| Compound | Space group | Case | Theory | Remark | Result | expt. |
|---|---|---|---|---|---|---|
| Fe-Ni compound Fe₅Ni | P6̄m2, #187 | - | PET-OMat-S (machine-learned potential) | - | min. optical phonon freq. at Γ (imag. as negative) 93.99 1/cm | - |
| GeSi₂O₆ | C2, #5 | under uniaxial strain of -2% in the [100] direction | GGA-PBE | doubtful | direction-averaged hole mass m_h (harmonic mean) 3.592 m_e | - |
| ZnS | P3m1 | +1.2% biaxial strain in the (0001) plane | PET-OMat-S (machine-learned potential) | - | E(ε) − E(0) 2.633 meV/atom; average in-plane stress (tensile positive) 1.717 GPa | - |
| Zr₂N₂O | P2₁/m, #11 | +3% biaxial strain parallel to (001) | PET-MAD-S 1.6 (machine-learned potential) | without LO-TO splitting | highest optical phonon frequency at Γ 678 1/cm | - |
| magnesium copper oxide MgCuO₂ | P4mm, #99 | - | rev-vdW-DF2 | - | volume 13 Å^3/atom | - |
| magnesium tin oxide MgSnO₂ | P4/nmm, #129 | - | PBE+D3(BJ) | - | volume 14 Å^3/atom | - |
| PbSi₅N₈ | R3̄m, #166 | +1.5% biaxial strain parallel to (0001) | HSE06@PBE | - | calculated band gap E_g 2.1 eV | - |
| graphite (carbon) | P6₃/mmc, #194 | -0.5% biaxial strain parallel to (0001) | LDA | - | E(ε) − E(0) 1.965 meV/atom; average in-plane stress (tensile positive) -6.749 GPa | - |
| tantalum dioxide fluoride | P4/mmm, #123 | - | SCAN | - | calculated band gap E_g 1.9 eV | TaO2F (perovskite-type with empty A site, Pm-3m): band gap 4.1 eV (powder, diffuse reflectance) |
| B3 aluminum monophosphide | - | P = 3 GPa | r²SCAN+D3(BJ) | - | total (electronic + ionic) dielectric constant 9 | AlP (zincblende, F-43m) at ambient pressure: static permittivity 9.8 |
| palladium monogermanide | P6₃/mmc, #194 | initially NiAs-type | SCAN | doubtful: it includes the strain energy of another functional's geometry | energy relative to the Pnma phase 102.9 meV/atom | - |
| TlScRbCsCl₆ | F4̄3m, #216 | - | rev-vdW-DF2 | - | formation energy -2.1 eV atom⁻¹ | - |